Computed values

DFT (PBE) predicts that the (11-20) surface of CaGaGeH (space group P3m1) (4.2 Å film) has a computed smallest direct gap of 1.106 eV.
HSE06 hybrid DFT predicts that Zn<sub>2</sub>CaP<sub>2</sub> (space group #164) has a computed smallest direct gap of 1.825 eV.
HSE06 hybrid DFT gives the (11-20) face of Ge<sub>3</sub>Si (space group #156) (11.8 Å slab, dangling bonds saturated with H) a computed smallest direct gap of 1.797 eV.
DFT-LDA gives a 2D slab of Sn<sub>3</sub>GeSe<sub>8</sub> (space group #164) (2-layer stack) a computed smallest direct gap of 0.434 eV.
PBE+D3 predicts that the (111) face of vacancy-ordered double perovskite SnCs<sub>2</sub>I<sub>6</sub> (film 6.7 angstroms in thickness) has a computed smallest direct gap of 0.529 eV.
DFT-LDA gives a 2D slab of GaInSe<sub>2</sub> (space group #164) (2-layer stack) a computed smallest direct gap of 0.980 eV.
DFT (PBEsol) predicts that the (11-20) face of NaSbTe<sub>2</sub> (space group #156) (film 15.6 angstroms in thickness) (remark: doubtful: the cells may differ in a second way, such as a distortion that only some of them made, so their differences needn't come from the stated change) has a computed smallest direct gap of 0.891 eV. In the lab, bulk NaSbTe2 (alloy, Fm-3m) shows a band gap of 0.47 eV.
DFT (PBE) predicts that the (010) face of GaSc<sub>2</sub>N<sub>3</sub> (space group #71) (film 9.0 angstroms in thickness) has a computed smallest direct gap of 1.034 eV.
HSE03 predicts that TaScO<sub>4</sub> (space group #15) has a computed smallest direct gap of 5.262 eV.
HSE06@PBE predicts that the (11-20) surface of CdPbSSe (space group R3m) (4.1 Å film) has a computed smallest direct gap of 2.942 eV.
HSE06 hybrid DFT gives a 2D slab of ZrSSe (space group #164) (2-layer stack) a computed smallest direct gap of 2.013 eV.
optB86b-vdW gives alpha-As<sub>2</sub>Te<sub>3</sub> a computed smallest direct gap of 0.510 eV. In the lab, it shows a band gap of 1.0 eV (monoclinic, 0 K).
r2SCAN meta-GGA gives a sheet of Ga4TeSe3 (space group P2/m) (2 layers) a computed smallest direct gap of 1.630 eV.
B3LYP predicts that a 2D slab of 2H-WTe<sub>2</sub> (2-layer stack) has a computed smallest direct gap of 1.827 eV.
DFT (PBEsol) gives the (100) face of Ag<sub>3</sub>PS<sub>4</sub> (space group #31) (film 11.3 angstroms in thickness) a computed smallest direct gap of 1.758 eV. In the lab, bulk Ag3PS4 (Pmn21) shows a band gap of 2.43 eV (powder, diffuse reflectance).
r2SCAN+D3(BJ) gives Zn<sub>2</sub>SeTe (space group #156) a computed smallest direct gap of 0.995 eV. In the lab, ZnSe0.5Te0.5 (alloy, F-43m) shows a band gap of 2.3 eV.